Ga4As3N (P-43m) by PET-OMAD-S (machine-learned potential) → average volume per atom 19.4 A^3/atom
KH (No. 225) by DFT-PBEsol → ⟨ε$_∞$⟩ 2.846, directionally averaged long-wavelength refractive index 1.687, birefringence Δn (n$_e$ − n$_o$) 0.000 [observed: refractive index = 1.453 (at 589 nm, 298 K)]
defect chalcopyrite CdGa2S4 (I-4), at 1.5 GPa by DFT-PBEsol → hole effective mass (harmonic mean over directions) 0.429 m0, arithmetic mean of the Voigt and Reuss shear moduli 23.73 GPa, Young's modulus (Voigt–Reuss–Hill average) 61.08 GPa, elastic stiffness constant C$_{11}$ 67.23 GPa, elastic stiffness constant C$_{12}$ 32.38 GPa [observed: CdGa2S4 (I-4) at ambient pressure: hole mass = 0.59 m_e (single crystal, 10 K, analysis of measured exciton spectra)]
Ta$_3$Nb (No. 225) by DFT-PBE → bulk modulus K 190 GPa